crystal; space group; theory; remark; result; measured
Be4O5Pb; P-421m; r2SCAN+rVV10; -; calculated minimum direct band gap 2.66 eV; -
BrCl3O; P21; rev-vdW-DF2; -; total magnetic moment per atom 0.0 μB/atom; -
Ba2Cr2N5; R-3m; r²SCAN; -; atomic volume 16 A^3/atom; -
Na2LaAuO3; P4/mmm; HSE; -; calculated bandgap 2.0 eV; -
AgLi4Mn2Sb3; Imm2; r²SCAN; -; "maximum magnetic moment on an individual atom 4.21 μ_B; magnetization 0.00 T; energy by which FM order is favored over the best competing order -294 meV per magnetic atom"; -
B2F7Na; C2; GGA-PBE; -; "calculated density 2.03 g/cm3; energy relative to competing phases 1 meV atom⁻¹; cohesion energy 5.07 eV per atom"; -
H4Li2Pt; P4/mmm; r²SCAN; -; atomic volume 9 A^3/atom; -
Ba2CoN2; I4/mmm; GGA-PBE; -; atomic volume 21 A^3/atom; -
BiIO2Sr; P21/m; HSE; -; calculated bandgap 4.2 eV; -
BaLa2O4; P63/mmc; r2SCAN, harmonic; -; "lowest zone-centre optical mode frequency calculated with r2SCAN (negative if imaginary) 33 cm⁻¹; frequency of the top phonon branch at Γ at the r2SCAN level, ignoring LO-TO splitting 510 cm⁻¹; lowest phonon frequency at cell-doubling wave vectors from r2SCAN (negative values denote imaginary modes) 20 cm⁻¹; wavenumber of the largest imaginary mode at the r²SCAN level (written as negative, 0 if absent) 0 cm⁻¹; highest phonon frequency calculated with r2SCAN 537 cm⁻¹; mode-averaged phonon frequency ω_avg from the r2SCAN meta-GGA 230 cm⁻¹"; -
barium cuprate (BaCuO2); Cmcm; r²SCAN; -; "calculated density 5.97 g/cm3; energy relative to competing phases -7 meV atom⁻¹; cohesion energy 4.75 eV per atom"; -
CsTiI3; P63/mmc; r2SCAN+rVV10; -; atomic volume 39 A^3/atom; -
neodymium tantalate (NdTaO4); Cmcm; GGA-PBE; -; atomic volume 15 A^3/atom; NdTaO4 (C2/c): volume = 13.06 Å³/atom (diffraction)
CrFeP4; P2/m; r²SCAN; -; total magnetic moment per atom 0.0 μB/atom; -
tantalum carbosulfide (Ta2CS2); R-3m; HSE06+D3; -; calculated density 9.83 g/cm3; -
MnSbF8; P21; r2SCAN+U+rVV10; -; calculated minimum direct band gap 0.84 eV; -
NaB3O5; P1; r²SCAN; -; "modulus of rigidity (G) 27 GPa; tensile modulus 69 GPa"; -
Cl2Pd2SSe; Cm; HSE; -; calculated bandgap 1.8 eV; -
Ba2HfO6Sn; P4/mmm; HSE; -; "calculated minimum direct band gap 4.32 eV; calculated density 7.76 g/cm3"; -
C4Cu2HgN4; P1; r2SCAN+rVV10; -; formation energy from the elements 0.5 eV per atom; -
L12 In3Sc; -; r²SCAN; -; atomic volume 23 A^3/atom; volume = 22.18 Å³/atom (diffraction)
CdKNaTe2; Cccm; r²SCAN; -; "calculated density 4.07 g/cm3; energy relative to competing phases 27 meV atom⁻¹; cohesion energy 2.46 eV per atom"; -
skutterudite rhodium triphosphide; -; GGA-PBE; -; formation energy from the elements -0.6 eV per atom; -
manganese(II) chloride (MnCl2); P-3m1; r2SCAN+U; -; total magnetic moment per atom 0.8 μB/atom; -
MnPdZn; I4mm; r²SCAN; -; formation energy from the elements -0.4 eV per atom; -
cobalt(III) oxide (Co2O3); P-1; r2SCAN+U; -; calculated bandgap 0.9 eV; Co2O3 (phase not stated): band gap = 1.8 eV (approximate value)
BaMg2P2; I4/mmm; r²SCAN; -; formation energy from the elements -1.1 eV per atom; -
AgTe4TlZn2; I-42m; r2SCAN+rVV10; -; formation energy from the elements -0.3 eV per atom; -
As2O3; Cc; r2SCAN+rVV10; -; formation energy from the elements -1.3 eV per atom; As2O3 (phase not stated): formation enthalpy = -156.4 kcal/mol, or -1.356 eV/atom (298 K)
Cs2AcTe2; R-3m; r2SCAN+rVV10; -; total magnetic moment per atom 0.0 μB/atom; -
AsLi2O6V; Pna21; r2SCAN+U; the crystal is unstable; "upper limit of the electrochemical stability window vs. Li 3.99 V; reduction potential vs. Li 4.00 V"; -
PbHgIn2Se4; I222; HSEsol; -; atomic volume 25 A^3/atom; -